According to GFN1-xTB (tight binding), TiS2 [P-3m1] (remark: doubtful: it relaxed to a cell whose proportions differ from the given one's by over 8%) has an atomic volume of 17.3 Å3/atom. Experimentally, TiS2 (P-3m1) has a volume of 19.14 Å³/atom (diffraction).

At the SevenNet-l3i5 (machine-learned potential) level, CdIn2Se2Te2 [C2] (+3% uniaxial strain along [100]) shows an atomic volume of 34.6 Å3/atom.

According to PET-OMat-S (machine-learned potential), In4N2PSb [Cm] ((001) plane strained biaxially by +1%) has an atomic volume of 23.0 Å3/atom.

At the GGA-PBE level, RhCo [P3m1] shows an atomic volume of 12.8 Å3/atom.

According to r2SCAN meta-GGA, HfSn2SiO8 [Pmmm] (-1% biaxial strain in the (001) plane) has an atomic volume of 11.0 Å3/atom.

At the GGA-PBEsol level, MoTiSi4 [Amm2] (-0.8% strain applied along the [100] axis) shows an atomic volume of 13.8 Å3/atom.

According to PET-OMAD-S (machine-learned potential), NiCuAl3 [P3m1] has an atomic volume of 13.9 Å3/atom.

At the GGA-PBEsol level, Zr2V3Fe [R-3m] shows an atomic volume of 15.3 Å3/atom.

At the GGA-PBE level, ordered In0.5Ga0.5N [P3m1] (P = 8 GPa) shows an atomic volume of 13.2 Å3/atom.

At the PBE+D3(BJ) level, Na2AgSn [P63/mmc] (+0.75% uniaxial strain along [0001]) shows an atomic volume of 25.4 Å3/atom.

At the vdW-DF-cx level, Mo3TiCN3 [P3m1] ((0001) plane strained biaxially by -1.6%) shows an atomic volume of 9.7 Å3/atom.

According to optB88-vdW, ZnB4Sn [Pmmm] has an atomic volume of 11.0 Å3/atom.

According to r2SCAN meta-GGA, Sn2GeTe3 [P-3m1] ((11-20) plane strained biaxially by +2%) has an atomic volume of 31.3 Å3/atom.

According to MACE-MPA-0 (machine-learned potential), NiSi3P4 [I-42m] (at 2 GPa) has an atomic volume of 17.0 Å3/atom. In experiments on NiSi3P4 (I-42m) at ambient pressure, the volume is 17.22 Å³/atom (diffraction).

According to DFT-LDA, CsGe3P3 [Pmc21] has an atomic volume of 26.0 Å3/atom.

According to GGA-PBEsol, CrTiNbN3 [P3m1] (-1% biaxial strain in the (11-20) plane) has an atomic volume of 9.3 Å3/atom.

According to r2SCAN meta-GGA, Nb3AsP2 [C2] ((100) plane strained biaxially by +1.6%) has an atomic volume of 16.9 Å3/atom.

According to GFN1-xTB (tight binding), Ga2InN3 [Cm] (Cm ordered phase, 44% dissimilar pairs) has an atomic volume of 14.2 Å3/atom.

According to GGA-PBEsol, AlSc3Zn2O8 [R-3m] ((0001) plane strained biaxially by +1%) has an atomic volume of 11.4 Å3/atom.

According to rev-vdW-DF2, ordered Sb2Se0.5Te2.5 [Cm] (P = 4 GPa) has an atomic volume of 28.5 Å3/atom.

At the MACE-MPA-0 (machine-learned potential) level, covellite CuS [P6_3/mmc] (+3.6% strain applied along the [0001] axis) shows an atomic volume of 17.6 Å3/atom. In experiments on unstrained CuS (P63/mmc), the volume is 16.82 Å³/atom (55 K, diffraction).

According to GGA-PBEsol, TaRuIrCo [Pmmm] has an atomic volume of 13.6 Å3/atom.

According to GGA-PBE, Li2TaNbO6 [R3] (+3.6% biaxial strain in the (0001) plane) has an atomic volume of 11.4 Å3/atom.

At the PET-OMAD-S+D3(BJ) (machine-learned potential) level, Zn2Cd4Se3Te3 [Cm] (-1.2% strain applied along the [010] axis) shows an atomic volume of 27.9 Å3/atom.

According to GGA-PBE, Sc2BiN3 [Immm] has an atomic volume of 13.4 Å3/atom.

At the r2SCAN meta-GGA level, ScAlN2 [P4/mmm] shows an atomic volume of 10.0 Å3/atom.

According to MACE-MPA-0 (machine-learned potential), AgTaO3 [R3c] has an atomic volume of 12.5 Å3/atom. Measurements on AgTaO3 (R3c) find a volume of 12.10 Å³/atom (diffraction).

According to GGA-PBEsol, PbBi2RuO6 [Pmm2] has an atomic volume of 16.2 Å3/atom.

According to PBE+U, VSrSiO5 [C2/c] has an atomic volume of 12.4 Å3/atom.

At the GGA-PBE level, CoNbSi [Pnma] shows an atomic volume of 13.5 Å3/atom.

At the GGA-PBEsol level, Bi2Ni2TiSr [R3m] ((0001) plane strained biaxially by +1.6%) shows an atomic volume of 22.3 Å3/atom.

According to r2SCAN meta-GGA, NaTl-type CdLi [Fd-3m] has an atomic volume of 18.5 Å3/atom.